NaICl2 (space group P63/mmc) by GAM (remark: without LO-TO splitting) → highest-frequency Γ mode without LO–TO splitting 262 cm⁻¹
Au-Zn compound AuZn₃ (space group Pm-3m) by HSE06 hybrid DFT (remark: without LO-TO splitting) → highest-frequency Γ mode without LO–TO splitting 173 cm⁻¹
LaH₂I (space group P-3m1) by PET-MAD-S 1.6+D3(BJ) (machine-learned potential) (remark: without LO-TO splitting) → highest-frequency Γ mode without LO–TO splitting 1025 cm⁻¹
In2Sb (space group P63/mmc) by HISS+SOC (remark: without LO-TO splitting) → highest-frequency Γ mode without LO–TO splitting 116 cm⁻¹
rocksalt CaO by r2SCAN meta-GGA (remark: without LO-TO splitting) → highest-frequency Γ mode without LO–TO splitting 292 cm⁻¹ [experiment: highest zone-centre phonon = 295 cm⁻¹ (infrared dielectric response)]
KTlGeCl₅Br (space group Imm2) by DFT (PBEsol) (remark: without LO-TO splitting) → highest-frequency Γ mode without LO–TO splitting 303 cm⁻¹
Sr-Ru-Ga compound SrRu₃Ga₂ (space group P6/mmm) by DFT (PBEsol) (remark: without LO-TO splitting) → highest-frequency Γ mode without LO–TO splitting 280 cm⁻¹
Li2Ga2Se3Te (space group C2) by r2SCAN meta-GGA (remark: without LO-TO splitting) → highest-frequency Γ mode without LO–TO splitting 338 cm⁻¹
Ta-Pd compound TaPd (space group P4/nmm), (001) biaxial strain, ε∥ = +3%, ε⊥ = 0 by EAM (force field) (remark: doubtful: it relaxed to a cell whose proportions differ from the given one's by over 8%; without LO-TO splitting) → highest-frequency Γ mode without LO–TO splitting 141 cm⁻¹
In6TeS12 (space group R-3) by r2SCAN meta-GGA (remark: doubtful: it relaxed to a cell whose proportions differ from the given one's by over 8%; without LO-TO splitting) → highest-frequency Γ mode without LO–TO splitting 326 cm⁻¹
Sc-Ni-Bi compound Sc₂NiBi (space group Amm2) by DFT (PBEsol) (remark: without LO-TO splitting) → highest-frequency Γ mode without LO–TO splitting 224 cm⁻¹
gold vanadium sulfide (AuVS₂) (space group R-3m) by DFT (PBEsol) (remark: without LO-TO splitting) → highest-frequency Γ mode without LO–TO splitting 484 cm⁻¹